EAM (force field) predicts that Fe5Pt3Ni4 (space group Pm) (+1.2% biaxial strain in the (001) plane) has a cell volume per atom of 11.8 Å³ per atom.
DFT (PBEsol) predicts that face-centered cubic Pd ((001) in-plane biaxial strain of -1%) has a cell volume per atom of 14.5 Å³ per atom. Experimentally, unstrained Pd (Fm-3m) has a volume of 14.75 Å³/atom (diffraction).
PET-OMat-S (machine-learned potential) predicts that cubic Sr2NiMoO6 ((001) in-plane biaxial strain of +2%) has a cell volume per atom of 12.9 Å³ per atom. Experiment gives unstrained Sr2NiMoO6 (I4/m) a volume of 12.16 Å³/atom (diffraction).
PET-MAD-S 1.6 (machine-learned potential) predicts that Zn2SeTe (space group R3m) (-2% biaxial strain in the (0001) plane) has a cell volume per atom of 24.9 Å³ per atom.
r2SCAN meta-GGA predicts that LiInAuSn (space group F-43m, #216) has a cell volume per atom of 20.4 Å³ per atom.
PET-OMAD-S (machine-learned potential) predicts that PtCu3Al8 (space group C222) has a cell volume per atom of 14.9 Å³ per atom.
PBE+D3(BJ) gives YPbPI2 (space group P-6m2, #187) (P = 6 GPa) a cell volume per atom of 33.9 Å³ per atom.
PET-OMAD-S (machine-learned potential) gives PdSe2 (space group Pa-3) (-1.6% uniaxial strain along [110]) a cell volume per atom of 19.3 Å³ per atom. Measurements on unstrained PdSe2 (Pbca) find a volume of 21.20 Å³/atom (diffraction).